PbCl2-type BaI2 / r2SCAN-L / volume 42.7 A^3/atom; vs experiment: volume = 42.18 Å³/atom (diffraction)
marcasite-type FeSe2 (space group Pnnm) / LAK / site-resolved spin magnetic moment of Fe 3.45 μB
bismuthinite (Bi2S3) (space group Pnma) / r2SCANh / frequency of the highest optical mode at Γ with LO–TO splitting 314 cm-1
TmNi2B2C (space group I4/mmm, No. 139) / rVV10 / enthalpy of formation -0.48 eV atom⁻¹